Sr4AsSbBr2 [P2/m] by PET-MAD-S 1.6 (machine-learned potential) → formation energy per atom -1.83 eV/atom
Mg2BeZnS4 [R3m] by PET-OMat-S (machine-learned potential) → formation energy per atom -1.11 eV/atom
barium orthosilicate (Ba₂SiO₄) [I4/mmm, No. 139] by r2SCAN → mean atomic volume 14.0 Å³/atom; vs observed: Ba2SiO4 (Pnma): volume = 15.84 Å³/atom (diffraction)
alpha-gallium oxide, (10-10) plane strained biaxially by -3.6% by PBEsol → softest optical mode frequency at q = 0 (negative if unstable) 157.5 cm^-1, ε∞ (isotropic average) 4.346, direction-averaged n(0) 2.085; vs observed: Ga2O3 (R-3c): refractive index = 2.01 (film, 269 nm, at 633 nm, spectroscopic ellipsometry); unstrained Ga2O3 (α, corundum, R-3c): electronic permittivity = 3.69
Cd₃SnS₃Te [R3m, No. 160], using the Cd₃ZnS₃Te cell parameters by HSE06 → average nearest-neighbor distance 2.582 angstrom, mean distance d_avg of the 4 nearest atoms from the Sn site 2.768 angstrom
BaCF [C2/m, No. 12], (001) plane strained biaxially by -1.2% by PBEsol → softest optical mode frequency at q = 0 (negative if unstable) 54.69 cm^-1, ε∞ (isotropic average) 3.029, direction-averaged n(0) 1.740
Hg2Be4S3Se3 [P3m1] by SOGGA → second-order elastic constant C13 47.39 GPa, second-order elastic constant C33 171.2 GPa, second-order elastic constant C44 32.19 GPa, polycrystalline Poisson's ratio ν (Hill average) 0.294, longitudinal acoustic velocity (polycrystalline average) 4.584 km s⁻¹, polycrystalline shear wave velocity 2.474 km s⁻¹
Sc₂HfN₂ [Immm, No. 71] by r2SCAN → formation energy per atom -1.68 eV/atom
CsCaIrH₆ [F-43m, No. 216] by rev-vdW-DF2 → formation energy per atom -0.37 eV/atom
YWN₃ [R3c, No. 161], at 10 GPa by r2SCAN → static k value 74.2
HfTaZn [Ima2, No. 46] by PBEsol → longitudinal acoustic velocity (polycrystalline average) 4.221 km s⁻¹, polycrystalline shear wave velocity 2.215 km s⁻¹, ΘD (elastic) 284.9 K
BeCu₂SnTe₄ [I-4, No. 82], uniaxially strained by -1.6% along [100] by PBEsol (remark: without LO-TO splitting) → highest phonon wavenumber at q = 0 (without LO–TO splitting) 441 cm^-1
Sn2ZnO2Cl2 [C2/m] by HISS → theoretical min. direct gap 3.737 eV
K₂PbGeBr₆ [R3, No. 146], at 3 GPa by LDA (remark: doubtful: it relaxed to a cell whose proportions differ from the given one's by over 8%) → softest optical mode frequency at q = 0 (negative if unstable) 32.11 cm^-1
Sc₅N₄ [R-3m, No. 166] by rev-vdW-DF2 (remark: doubtful: it includes the strain energy of another functional's geometry) → formation energy per atom -1.92 eV/atom
BeCdPo₂ [Pmn2₁, No. 31] by PET-MAD-S 1.6 (machine-learned potential) → softest optical mode frequency at q = 0 (negative if unstable) 26.18 cm^-1
Cs2CdCl2Br2 [I4/mmm] by HSE06 → second-order elastic constant C13 8.75 GPa, second-order elastic constant C33 26.39 GPa, second-order elastic constant C44 3.79 GPa, polycrystalline Poisson's ratio ν (Hill average) 0.308, longitudinal acoustic velocity (polycrystalline average) 2.506 km s⁻¹, polycrystalline shear wave velocity 1.320 km s⁻¹
IrAuCu₂ [R3m, No. 160] by PET-OMat-S (machine-learned potential) (remark: without LO-TO splitting) → highest phonon wavenumber at q = 0 (without LO–TO splitting) 239 cm^-1
AlGaTeSe₂ [Cm, No. 8] by PET-MAD-S 1.6+D3(BJ) (machine-learned potential) → highest phonon frequency at q = 0 for the cell used in the calculation 347.5 cm^-1
TiPtSi [P63mc] by r2SCAN+rVV10 (remark: doubtful: it includes the strain energy of another functional's geometry) → formation energy per atom -1.01 eV/atom
ordered In₀.₅Al₁.₅O₃ [Cm, No. 8] by PBEsol → mean atomic volume 10.6 Å³/atom
Ta₂S₅ [Cmmm, No. 65] by optB86b-vdW → mean atomic volume 24.3 Å³/atom
Ag2ZnSiS4 [I-4], +1.6% uniaxial strain along [110] by PBEsol → mean atomic volume 20.2 Å³/atom
LaIn₂ [Fd-3m, No. 227] by r2SCAN → electron-phonon resistivity at 300 K 68.1 μΩ·cm
Hf₂Nb₂C₃N [Pmmm, No. 47] by r2SCAN → calculated density 10.51 g cm⁻³, average nearest-neighbor distance 2.233 angstrom, a 3.227 angstrom, b-axis lattice constant 4.495 angstrom, c lattice constant 6.458 angstrom, mean distance d_avg of the 6 nearest atoms from the Nb site 2.273 angstrom
KLiCdTe₂ [P3m1, No. 156] by PET-MAD-S 1.6 (machine-learned potential) → softest optical mode frequency at q = 0 (negative if unstable) 39.92 cm^-1, lattice thermal conductivity (κxx + κyy + κzz)/3 at 300 K 1.668 W m⁻¹ K⁻¹, in-plane (⊥ c) lattice thermal conductivity at 300 K 2.018 W m⁻¹ K⁻¹, lattice thermal conductivity κL along c at 300 K 0.968 W m⁻¹ K⁻¹, directionally averaged lattice thermal conductivity at 300 K without isotope scattering 1.692 W m⁻¹ K⁻¹
Sn₂PtS₃Te₃ [P3m1, No. 156] by r2SCAN+rVV10 (remark: without LO-TO splitting) → highest phonon wavenumber at q = 0 (without LO–TO splitting) 311 cm^-1
WZrS₂Se₂ [P3m1, No. 156] by r2SCAN → theoretical VBM–CBM gap 0.00 eV
ZrPb₂S₃Se₃ [P3m1, No. 156] by HSE06+D3(BJ) (remark: doubtful: it includes the strain energy of another functional's geometry) → formation energy per atom -0.62 eV/atom
Ba2AuO2Cl [R-3m] by PBEsol (remark: without LO-TO splitting) → highest phonon wavenumber at q = 0 (without LO–TO splitting) 591 cm^-1
Sr₃NbSn₂O₉ [P-3m1, No. 164], using the Ba₃NbSn₂O₉ cell parameters by r2SCAN → softest optical mode frequency at q = 0 (negative if unstable) -142.3 cm^-1
NbCo₄Al [F-43m, No. 216] by LDA → density of states N(E) averaged over approximately EF ± 0.2 eV 1.169 states/eV per atom